Simulation summary

PBE gives a (101̄0)-oriented surface of hexagonal-diamond germanium (hydrogen-terminated film, 10.4 Å thick) an E_vac − E_CBM of 3.06 eV.
HSE06 gives a (112̄0)-oriented surface of trigonal Li₂SnN₂ (P3̄m1, #164) (film thickness 6.5 Å) an E_vac − E_CBM of 3.20 eV.
LDA gives a (112̄0)-oriented surface of rhombohedral scandium orthoaluminate (R3c, #161) (film thickness 5.0 Å) an E_vac − E_CBM of 2.84 eV.
PW91+U gives a (110)-oriented surface of chalcopyrite copper aluminium disulphide (I4̄2d, #122) (film thickness 5.7 Å) an E_vac − E_CBM of 4.68 eV.
r2SCAN gives a (010)-oriented surface of orthorhombic TiGeO₄ (Cmmm, #65) (film thickness 6.4 Å) an E_vac − E_CBM of 6.00 eV.
rev-vdW-DF2 gives a 2D form of 3R-molybdenum(IV) telluride (3-layer) (remark: doubtful) an E_vac − E_CBM of 4.05 eV. Experiment gives MoTe2 (P63/mmc) an electron affinity of 4.14 eV (film, 5.6 nm, UPS valence edge combined with the Tauc gap).
PBE+D3(BJ) predicts that a sheet of InSbTe3 (R3m) (1 layer) (remark: doubtful) has an E_vac − E_CBM of 4.51 eV.
PW91 predicts that the (100) surface of beta-Ga2O3 (C2/m) (18.2 Å film) has an E_vac − E_CBM of 5.11 eV. Measurements on it find an electron affinity of 4 eV (single crystal, (100) face, photoemission spectroscopy).
PBE gives a (112̄0)-oriented surface of rhombohedral ordered AlP₀.₆As₀.₄ (R3m, #160) (film thickness 7.9 Å) an E_vac − E_CBM of 4.39 eV.
r2SCAN predicts that a (001)-oriented surface of moganite (silicon(IV) oxide) (film thickness 3.4 Å) has an E_vac − E_CBM of 3.13 eV. When SiO2 (amorphous) is measured, the electron affinity is 0.9 eV (298 K).
HSE06@PBE predicts that the (11-20) surface of MgZnO2 (P3m1) (9.9 Å film) has an E_vac − E_CBM of 3.52 eV.
r2SCAN predicts that a sheet of Bi2Sb2SeSTe4 has an E_vac − E_CBM of 4.40 eV.
PBEsol gives a 2D form of ordered Sb₂S₀.₅Se₂.₅ an E_vac − E_CBM of 4.93 eV.
PBE gives a 2D form of GaBiSb₆Se₄Te₈ (remark: doubtful) an E_vac − E_CBM of 4.58 eV.
HSE06@PBE predicts that a (112̄0)-oriented surface of wurtzite tin monocarbide (hydrogen-terminated film, 3.5 Å thick) has an E_vac − E_CBM of 1.39 eV.
PBEsol gives a (010)-oriented surface of monoclinic BaSbCl (Cc, #9) (film thickness 5.3 Å) (remark: doubtful: the cells may differ in a second way, such as a distortion that only some of them made, so their differences needn't come from the stated change) an E_vac − E_CBM of 4.04 eV.
PBE predicts that a (100)-oriented surface of monoclinic Sc₅InN₆ (C2/m, #12) (film thickness 14.4 Å) has an E_vac − E_CBM of 3.29 eV.
PBE gives a (112̄0)-oriented film of zinc monoselenide (around 8 Å in thickness) an E_vac − E_CBM of 3.79 eV.
RPBE+D3(BJ) predicts that a 2D form of rhombohedral zinc(II) chloride (R3̄m, #166) (thickness 1 layer) has an E_vac − E_CBM of 3.08 eV.
r2SCAN gives a (112̄0)-oriented surface of trigonal AlB₂P₃ (P3m1, #156) (film thickness 8.5 Å) an E_vac − E_CBM of 4.67 eV.
PBE0@PBE predicts that a sheet of δ-GaSe (P63mc) (3 layers) has an E_vac − E_CBM of 3.43 eV. Experiment gives GaSe (phase not stated) an electron affinity of 3.35 eV.
rSCAN predicts that a (112̄0)-oriented surface of trigonal Sn₂PbSeTe₂ (P3m1, #156) (film thickness 8.8 Å) has an E_vac − E_CBM of 3.92 eV.
PBE predicts that a (010)-oriented surface of orthorhombic Ga₂AlSbAs₂ (Imm2, #44) (film thickness 8.3 Å) has an E_vac − E_CBM of 3.85 eV.
HSE06 gives a (112̄0)-oriented surface of trigonal Al₂NP (P3m1, #156) (film thickness 5.2 Å) an E_vac − E_CBM of 3.60 eV.